ZrS$_{2}$ (zirconium disulphide) in P$\bar{3}$m1, No. 164 by optB88-vdW (remark: without LO-TO splitting) => top optical phonon 318 cm⁻¹ [experimental value: highest zone-centre phonon 332.7 cm⁻¹ (1T trigonal (phase I), powder, Raman scattering)]
B$_{2}$MoTl$_{2}$ in Imm2, No. 44 by PBEsol => volume 16.4 Å³ per atom
face-centered cubic elemental ruthenium by PBEsol => bulk modulus 343 GPa [experimental value: Ru (hexagonal, P63/mmc): bulk modulus 321 GPa]
CdO$_{7}$PbSi$_{2}$ in C2, No. 5 by PBE => mean electron mass 0.36 electron masses
Al$_{2}$GaN$_{4}$Sc in P$\bar{4}$2m, No. 111 by r²SCAN (remark: without LO-TO splitting) => top optical phonon 718 cm⁻¹
O$_{9}$Ta$_{2}$Y$_{2}$ in C2/m, No. 12 by vdW-DF2 => volume 14.6 Å³ per atom
C$_{4}$Si$_{3}$Sn in P3m1, No. 156, -1.5% (0001) biaxial strain by PBEsol => lowest optical phonon at the zone centre (negative if imaginary) 112.7 cm⁻¹, mean electronic relative permittivity 7.805
CoFeNi$_{2}$ in R$\bar{3}$m, No. 166 by PBEsol => Drude plasma energy (along c) 5.374 eV, resistivity times mean free path, ρλ (mean over directions) 6.149 10⁻¹⁶ Ω m², resistivity times mean free path, ρλ (in the basal plane) 5.181 10⁻¹⁶ Ω m², resistivity times mean free path, ρλ (along c) 9.812 10⁻¹⁶ Ω m²
MoSSe, nanosheet by LDA => calculated smallest direct gap 1.701 eV
Pb3Ge5 in P3m1 by SevenNet-l3i5 (machine-learned potential) (remark: doubtful: it relaxed to a cell whose proportions differ from the given one's by over 8%) => lowest optical phonon at the zone centre (negative if imaginary) 14.22 cm⁻¹
NbP (niobium monophosphide) in I4$_{1}$md, No. 109 by revPBE => lowest optical phonon at the zone centre (negative if imaginary) 178.1 cm⁻¹
CFKO$_{3}$Sr in P$\bar{6}$m2, No. 187, uniaxial strain ε = +3% along [0001] by CHGNet 0.3.0 (machine-learned potential) => energy relative to the unstrained cell 3.276 meV/atom, uniaxial stress, positive in tension 2.018 GPa